Calculated properties

Q: What does HSE06 give for ZrTaSe₂ (P6₃/mmc)?
A: The average DOS within approximately ±0.2 eV of the Fermi level is 0.903 states/eV per atom, the Voigt–Reuss–Hill shear modulus is 31.24 GPa, the isotropic Young's modulus in the Voigt–Reuss–Hill (VRH) scheme is 84.88 GPa, the c11 is 172.4 GPa, the c12 is 38.70 GPa and the c13 is 47.75 GPa.

Q: What does r2SCAN give for TaBa₂O₄ (I4/mmm) (uniaxially strained by +1.6% along [001], zero transverse strain)?
A: The ⟨d_NN⟩ is 2.243 Å, the shortest bond length from Ta to its first coordination sphere is 2.031 Å and the distance from tantalum to the furthest atom in its first coordination sphere is 2.048 Å.

Task: estimate the HSE06 result for TaYN₂ (P6₃/mmc).
Answer: average DOS within approximately ±0.4 eV of the Fermi level 0.021 states/eV per atom

Q: What does HSE06 give for Ru4Co2PdNi (Amm2) (on the lattice of Fe4Co2PdNi)?
A: The average DOS within approximately ±0.2 eV of the Fermi level is 0.603 states/eV per atom, the spin polarisation in the vicinity of the Fermi level is 18.42 % and the highest spin magnetic moment among all atomic sites is 2.120 μB.

Q: What does rVV10 give for ReWNb₂S₈ (Pmm2) (in the Nb₂WReSe₈ lattice)?
A: The bulk modulus B is 23 GPa.

Task: estimate the PET-OMat-S (machine-learned potential) result for Cu₄GeTe₅ (R3̄m) (remark: without LO-TO splitting).
Answer: highest optical phonon frequency at Γ 154 1/cm

Q: What does AM05 give for Sr3Al3Si2SbO14 (P321) (+1.5% biaxial strain in the (0001) plane)?
A: The calculated smallest valence-to-conduction band gap at the same k-point is 4.101 eV.

Q: What does r2SCAN give for Zr₂YN₃ (I4/mmm)?
A: The a-axis length is 3.312 Å, the c-axis lattice parameter is 14.02 Å, the crystal density is 6.769 g/cm^3 and the ⟨d_NN⟩ is 2.285 Å.

Task: estimate the PBEsol+DMFT result for NiRb₃O₂ (P4₂/mnm) (+1.5% [110] uniaxial strain).
Answer: largest persistent d-electron local moment in the paramagnet 1.043 μB and maximum equal-time d-shell moment 1.198 μB

Task: estimate the r2SCAN result for MgGeSe₃ (Pnma).
Answer: median of the optical transition energies 1.518 eV

Q: What does PET-OMat-S (machine-learned potential) give for In₂Co (Fddd) (under 2.5 GPa)?
A: The volume per atom is 18.1 A^3/atom.
Experimentally, In2Co (Fddd) at ambient pressure has a volume of 18.46 Å³/atom (diffraction).

Q: What does PBEsol give for Y3LuS4Te2 (P1) (Cm order)?
A: The configurational energy (C2 ordering taken as zero) is 0.297 meV atom⁻¹.

Q: What does HSE06 give for NiNb₇ (Im3̄m)?
A: The calculated band gap is 0.00 eV.

Task: estimate the SevenNet-l3i5 (machine-learned potential) result for EuCu (P63/mmc).
Answer: c44 4.30 GPa, Poisson's ratio (Hill) 0.352, isotropic aggregate V_P 2.276 km s⁻¹, polycrystalline transverse sound velocity 1.089 km s⁻¹ and Debye temperature derived from elastic moduli 119.5 K

Q: What does LDA give for BaSBr (C2/m) (remark: without LO-TO splitting)?
A: The highest optical phonon frequency at Γ is 446 1/cm.

Q: What does rev-vdW-DF2 give for InBi2 (P6/mmm) (-0.8% uniaxial strain along [1-100])?
A: The average DOS within approximately ±0.2 eV of the Fermi level is 0.521 states/eV per atom.

Task: estimate the PET-MAD-S 1.6 (machine-learned potential) result for MgLi₂SiS₄ (I4̄).
Answer: volume per atom 20.3 A^3/atom

Q: What does PBEsol+D3(BJ) give for CBrN (Pmmn) (under 1.5 GPa)?
A: The minimum optical phonon frequency ω_min at the Γ point (imaginary modes negative) is 76.43 1/cm.

Task: estimate the rev-vdW-DF2 result for ScGaN₂ (P3̄m1).
Answer: calculated smallest valence-to-conduction band gap at the same k-point 1.764 eV

Q: What does HSE06 give for K₃CsS₂ (Ibam)?
A: The crystal density is 2.353 g/cm^3, the ⟨d_NN⟩ is 3.236 Å, the a-axis length is 7.628 Å, the cell length b is 15.22 Å and the c-axis lattice parameter is 7.640 Å.

Task: estimate the MS2 result for Zn₂BaO₃ (Immm) (remark: doubtful: it includes the strain energy of another functional's geometry).
Answer: E_form -1.91 eV per atom

Task: estimate the HSE06+D3 result for C₄H₉PO₄S (Pc).
Answer: calculated band gap 5.35 eV

Q: What does r2SCAN give for AlIn₃Sb₄ (C2/m) (ordering with C2/m symmetry, 46% of pairs unlike)?
A: The calculated band gap is 0.00 eV.

Q: What does rVV10 give for C₁₁H₁₇NO₃ (P1) (+1.5% [001] uniaxial strain) (remark: doubtful)?
A: The harmonic mean of the directional hole effective masses is 4.529 m_0.

Q: What does HSE06 give for Ga₄Pb₄GeS₁₂ (P4̄2₁c)?
A: The a-axis length is 12.84 Å, the c-axis lattice parameter is 6.260 Å, the crystal density is 5.036 g/cm^3, the ⟨d_NN⟩ is 2.363 Å, the shortest bond length from Pb to its first coordination sphere is 2.781 Å and the distance from lead to the furthest atom in its first coordination sphere is 3.611 Å.
As measured, Ga4Pb4GeS12 (P-421c) has a = 12.673, c = 6.128 Å and a density of 5.281 g/cm³ (tetragonal, calculated from X-ray cell).

Q: What does LDA give for SrBaSb₂O₆ (Cm) (remark: doubtful: it includes the strain energy of another functional's geometry)?
A: The E_form is -2.42 eV per atom.

Task: estimate the HSE06 result for PtRhMo₄ (F4̄3m).
Answer: average DOS within approximately ±0.2 eV of the Fermi level 0.614 states/eV per atom

Task: estimate the HSE06 result for CdAu₃ (I4/mmm) (+2% [110] uniaxial strain).
Answer: calculated band gap 0.00 eV

Q: What does SCAN give for AlInPAs (P3m1)?
A: The electron effective mass m* is 0.11 m_0.

Task: estimate the SevenNet-0 (machine-learned potential) result for MnPd2 (C2/m).
Answer: volume per atom 15.3 A^3/atom

Task: estimate the PBEsol result for Ru3Ge (Pm-3m).
Answer: E_form 0.23 eV per atom

Q: What does HSE06 give for HgMg₂SSe₂ (Cmc2₁)?
A: The E_form is -1.05 eV per atom.